DFT results

Crystal	Symmetry	Case	experiment	Theory	Remark	Result
CdPbHg<sub>4</sub>Se<sub>2</sub>Te<sub>4</sub>	C2, monoclinic	-	-	HSE06	doubtful	CBM effective mass 0.57 m0
Al	Fm-3m	-	volume = 16.60 Å³/atom (diffraction)	vdW-DF-cx	-	V/N 16 A^3/atom
Hf<sub>2</sub>PtNiSi<sub>4</sub>	Pm, monoclinic	(001) biaxial strain, ε = -0.75%	-	revTPSS	-	density of electronic states g(E) within roughly 0.2 eV on either side of the Fermi level 0.271 states/eV per atom
NiRh<sub>2</sub>Ge<sub>3</sub>	P-3m1, trigonal	-	-	SCAN	doubtful: it includes the strain energy of another functional's geometry	formation enthalpy -0.2 eV atom⁻¹
LuCoC<sub>2</sub>	P4/nmm, tetragonal	-	-	GGA-PBEsol	without LO-TO splitting	ω<sub>max</sub>(Γ) 1156 cm-1
ordered Ga<sub>2</sub>CS<sub>0.5</sub>Se<sub>0.5</sub>	I-4, tetragonal	lattice parameters set to Al<sub>4</sub>C<sub>2</sub>SSe values	-	HSE06	-	computed E<sub>g</sub> (direct) 2.183 eV; hole eff. mass (directional harmonic avg.) 0.327 m0
Ga<sub>6</sub>AlN<sub>2</sub>P<sub>5</sub>	Cm, monoclinic	-	-	GGA-PBEsol	-	formation enthalpy -0.4 eV atom⁻¹
Pt<sub>2</sub>ZnGe<sub>2</sub>	P-3m1, trigonal	-	-	PET-OMat-S (machine-learned potential)	-	VRH shear modulus G 27.83 GPa; Young's modulus (Voigt–Reuss–Hill average) 77.65 GPa; stiffness matrix element C11 147.8 GPa; stiffness matrix element C12 100.3 GPa; stiffness matrix element C13 112.2 GPa; stiffness matrix element C33 176.9 GPa
C<sub>14</sub>H<sub>12</sub>N<sub>2</sub>Se<sub>4</sub>	P-1, triclinic	-	-	r2SCAN+D3(BJ)	-	formation enthalpy 0.0 eV atom⁻¹
V<sub>2</sub>Ir<sub>5</sub>Mn	Amm2, orthorhombic	-	-	PET-OMat-S (machine-learned potential)	-	V/N 14 A^3/atom
CoAgCu2	Pmm2	-	-	SevenNet-0 (machine-learned potential)	without LO-TO splitting	ω<sub>max</sub>(Γ) 234 cm-1
ordered GeSe<sub>0.5</sub>Te<sub>0.5</sub>	Pmn2<sub>1</sub>, orthorhombic	-	-	r2SCAN+rVV10	-	formation enthalpy -0.1 eV atom⁻¹
ZrRu<sub>5</sub>Si<sub>4</sub>	P4/mmm, tetragonal	-	-	GGA-PBEsol	-	density of electronic states g(E) within roughly 0.2 eV on either side of the Fermi level 0.389 states/eV per atom
Pb<sub>2</sub>LaNbO<sub>6</sub>	C2/m, monoclinic	-	-	GGA-PBEsol	-	V/N 15 A^3/atom
ordered Ba<sub>0.5</sub>Sr<sub>0.5</sub>PtSi	P-6m2, hexagonal	-	-	PET-OMAD-S (machine-learned potential)	-	VRH shear modulus G 22.95 GPa; Young's modulus (Voigt–Reuss–Hill average) 62.62 GPa; stiffness matrix element C11 132.6 GPa; stiffness matrix element C12 99.55 GPa; stiffness matrix element C13 43.88 GPa; stiffness matrix element C33 91.63 GPa
Rb3NbO4	I-42m	-	-	HSE06	-	CBM effective mass 0.58 m0